DFT results

Crystal & Symmetry & Case & Method & Remark & Result & measured \\
\hline
ordered Ti$_{2.5}$Hf$_{0.5}$Sb & #115 & - & GGA-PBEsol & - & lowest optical phonon at the zone centre (negative if imaginary) 89.10 cm⁻¹ & - \\
Y$_4$CS$_2$ & #65 & - & GGA-PBEsol & - & elastic Debye temperature 400.8 K & - \\
wakefieldite (yttrium orthovanadate) & - & uniaxial strain ε = +0.5% along [001] & HSEsol & - & computed band gap 4.36 eV & unstrained YVO4 (zircon, I41/amd): band gap = 3.8 eV (single crystal, optical absorption and reflectance) \\
SrAgPO$_4$ & #82 & - & r2SCAN+D3(BJ) & without LO-TO splitting & highest zone-center phonon frequency 1014 cm⁻¹ & - \\